With DFT-r2SCAN, we obtain for Dy5Lu3Ir2In2 intermetallic [F-43m, #216] an average volume per atom of 25.6 A^3/atom. With DFT-r2SCAN, we obtain for Cu2MgO4 [I41/a] an average volume per atom of 9.6 A^3/atom. With r2SCAN+rVV10, we obtain for strontium calcium beryllium oxide (SrCaBe2O4) [P2_1, #4] an average volume per atom of 10.9 A^3/atom. Calculations on Zr3Ta3N [Fd-3m] with DFT-r2SCAN yield an average volume per atom of 18.0 A^3/atom. With DFT-HSE06, we obtain for BeGaB3O7 [P2_1/m, #11] an average volume per atom of 7.6 A^3/atom. With r2SCAN+U, we obtain for V3(PO4)2 [P4_332, #212] an average volume per atom of 10.4 A^3/atom. With DFT-r2SCAN, we obtain for Tm2Hf2O7 [Ama2] an average volume per atom of 12.5 A^3/atom. Calculations on scandium sulfide (Sc2S3) [P-1, #2] with DFT-r2SCAN yield an average volume per atom of 21.3 A^3/atom. With DFT-r2SCAN, we obtain for Ir3Sb2Te9 [Cmcm, #63] an average volume per atom of 28.8 A^3/atom. Calculations on ZnPSe2S [C2/m, #12] with DFT-HSE06 yield an average volume per atom of 24.8 A^3/atom. With HSEsol, we obtain for Li2ZrI6 [P42/mnm] an average volume per atom of 33.8 A^3/atom. With HSEsol, we obtain for Pb7NiAl16Se16S16 [P2] an average volume per atom of 23.7 A^3/atom. Calculations on KTiW3Si8N16 [P6_3/mmc, #194] with DFT-r2SCAN yield an average volume per atom of 12.1 A^3/atom. With DFT-r2SCAN, we obtain for yttrium zirconium nitride (Y8ZrN11) [P4/mmm, #123] an average volume per atom of 15.0 A^3/atom. Calculations on KYMnWO6 [P2_1, #4] with DFT-HSE06 yield an average volume per atom of 13.5 A^3/atom. With DFT-r2SCAN, we obtain for NdPt [Pnma] an average volume per atom of 24.1 A^3/atom. In experiments on NdPt (Cmcm), the volume is 23.51 Å³/atom (diffraction). With r2SCAN+rVV10, we obtain for strontium copper hydride (Sr2CuH5) [Ama2, #40] an average volume per atom of 13.5 A^3/atom. Calculations on AlZr12Sn2RuO32 [Fmm2, #42] with DFT-r2SCAN yield an average volume per atom of 11.2 A^3/atom. With r2SCAN+rVV10, we obtain for TlHf2GeTe2 [P6_3/mmc, #194] an average volume per atom of 26.5 A^3/atom. Calculations on SrLaAlGeO6 [F-43m, #216] with DFT-HSE06 yield an average volume per atom of 10.9 A^3/atom. Calculations on FeCo4Al intermetallic [C2/m, #12] with DFT-r2SCAN yield an average volume per atom of 11.4 A^3/atom. With DFT-r2SCAN, we obtain for cubic Ag2O an average volume per atom of 17.9 A^3/atom. Experiment gives it a volume of 17.50 Å³/atom (diffraction). Calculations on Zn2As2O7 [P21/c] with DFT-r2SCAN yield an average volume per atom of 11.5 A^3/atom. In experiments on Zn2As2O7 (C2/c), the volume is 12.13 Å³/atom (240 K, diffraction). Calculations on Hf10C6As5 [P-6m2, #187] with DFT-r2SCAN yield an average volume per atom of 15.5 A^3/atom. Calculations on rubidium indium iodide (Rb3In4I7) [R3, #146] with DFT-HSE06 yield an average volume per atom of 47.0 A^3/atom. With r2SCAN+rVV10, we obtain for lithium gallium carbide (Li3Ga2C3) [P-3m1, #164] an average volume per atom of 12.5 A^3/atom. Calculations on gadolinium gold oxide (Gd3AuO6) [P-1, #2] with DFT-r2SCAN yield an average volume per atom of 14.1 A^3/atom. Experimentally, it has a volume of 14.15 Å³/atom (diffraction). Calculations on GeAs [C2/c] with DFT-r2SCAN yield an average volume per atom of 26.8 A^3/atom. With r2SCANh, we obtain for wurtzite-derived ZnSiN2 an average volume per atom of 10.2 A^3/atom. Calculations on Rb2AgBiSe4 [Fddd] with r2SCAN+rVV10 yield an average volume per atom of 31.1 A^3/atom. With r2SCAN+rVV10, we obtain for rocksalt GeS [Fm-3m, #225] an average volume per atom of 19.4 A^3/atom. In experiments on GeS (Pnma), the volume is 20.48 Å³/atom (diffraction). Calculations on OsSeS [Pca2_1, #29] with DFT-r2SCAN yield an average volume per atom of 16.3 A^3/atom.